Computed values

| Compound | Symmetry | System | Functional | Remark | Result | observed |
|---|---|---|---|---|---|---|
| Pb4BiSbBr2 | P2/m | - | r2SCAN meta-GGA | - | energy of formation -0.47 eV per atom | - |
| delta-gallium selenide | P63mc | +3% shear strain between [1-100] and [11-20] | r2SCAN+D3(BJ) | - | mean distance to the nearest neighbour 2.439 Å; shortest distance from Se to its first shell of neighbours 2.446 Å; longest distance from Se to its first shell of neighbours 2.467 Å | - |
| Hg2SnPb3Te6 | Cmmm | - | MACE-MPA-0 (machine-learned potential) | - | lowest optical phonon at the zone centre (negative if imaginary) -35.35 cm⁻¹ | - |
| Hf2GeSiO8 | P2/m | - | MS1 | - | calculated smallest direct gap 2.244 eV | - |
| As4S3Te3 | Cm | - | PET-OMat-S+D3(BJ) (machine-learned potential) | - | energy of formation -0.08 eV per atom | - |
| C2H5N7O4 | P21/c | at 1 GPa | rVV10 | - | calculated smallest direct gap 2.121 eV | - |
| Li2SnF6 (lithium hexafluorostannate) | P321 | +1% biaxial strain in the (10-10) plane | MACE-MPA-0 (machine-learned potential) | - | energy relative to the unstrained cell 0.409 meV/atom; mean in-plane stress, positive in tension 0.497 GPa | - |
| CoPTe | P213 | - | DFT (PBEsol) | - | bulk modulus 142 GPa | - |
| K6OSe2 | P-3m1 | - | LAK | doubtful | hole mass (harmonic mean over directions) 1.857 m_e | - |
| CaInAsSe | R3m | - | DFT (PBEsol) | without LO-TO splitting | top optical phonon 220 cm⁻¹ | - |
| V8Cr | I4/mmm | on the lattice of Ti8Cr | r2SCAN meta-GGA | - | density of states within about 0.2 eV of the Fermi level 1.995 states/eV per atom | - |
| In5AlN3As3 | P3m1 | - | PET-OMAD-S (machine-learned potential) | - | bulk modulus 79 GPa | - |
| Zr3HfSe2Te6 | P2/m | +2.4% biaxial strain in the (010) plane | r2SCAN+rVV10 | - | lattice constant a 9.720 Å; lattice constant b 3.914 Å; lattice constant c 9.847 Å; density 6.098 g/cm³; mean distance to the nearest neighbour 2.812 Å; shortest distance from Te to its first shell of neighbours 2.890 Å | - |
| 10H-zinc sulfide | P63mc | +2.25% shear strain between [11-20] and [1-100] | DFT (PBEsol) | - | calculated smallest direct gap 2.040 eV | unstrained ZnS (zincblende, F-43m): band gap = 3.68 eV (300 K) |
| CS2 (carbon disulfide) | P42/mnm | - | HISS | - | calculated band gap 4.10 eV | - |
| PdPt2La3Mg3 | P-62m | -1% biaxial strain in the (0001) plane | MS1 | - | volume 23.1 Å³ per atom | - |
| W8Nb | I4/mmm | -1.5% biaxial strain in the (001) plane | OFR2 | - | density of states within about 0.2 eV of the Fermi level 0.391 states/eV per atom | - |
| RaO (radium oxide) | F-43m | - | HSE06 hybrid DFT | - | calculated smallest direct gap 3.986 eV; shear modulus (Hill average) 9.77 GPa; Young's modulus (Hill average) 27.48 GPa; energy relative to the rocksalt structure 41.23 meV/atom; Poisson's ratio (Hill average) 0.406; longitudinal speed of sound in a polycrystal 2.945 km/s | - |
| WMo2Ru3 | P-6m2 | - | SevenNet-0 (machine-learned potential) | - | lowest optical phonon at the zone centre (negative if imaginary) 27.50 cm⁻¹ | - |
| As2SSe2 | R-3m | at 4 GPa | HSE06+D3(BJ) | - | calculated smallest direct gap 0.389 eV | - |
| Sn2LaKO6 | P4/mmm | - | revTPSS | - | volume 13.7 Å³ per atom | - |
| NiAg2Ir | I4/mmm | on the lattice of IrCo2Ni | DFT (PBEsol) | - | density of states within about 0.2 eV of the Fermi level 1.293 states/eV per atom; mean Fermi velocity 2.502 10⁵ m/s; largest spin moment on one atom 0.000 μB | - |
| IrCuNi | Imma | at 4.5 GPa | DFT (PBEsol) | - | lattice constant a 4.564 Å; lattice constant b 4.663 Å; lattice constant c 6.546 Å; density 14.99 g/cm³; mean distance to the nearest neighbour 2.423 Å; mean distance from the Ir site to its 16 nearest neighbours 2.739 Å | - |
| hexagonal LiO | P63/mmc | -4.5% biaxial strain in the (10-10) plane, other dimensions held | ωB97X | - | calculated smallest direct gap 10.52 eV; energy relative to the unstrained cell 29.26 meV/atom; mean in-plane stress, positive in tension -11.23 GPa | unstrained LiO (P63/mmc): optical gap = 3.0 eV (powder, 295 K, UV/Vis diffuse reflectance) |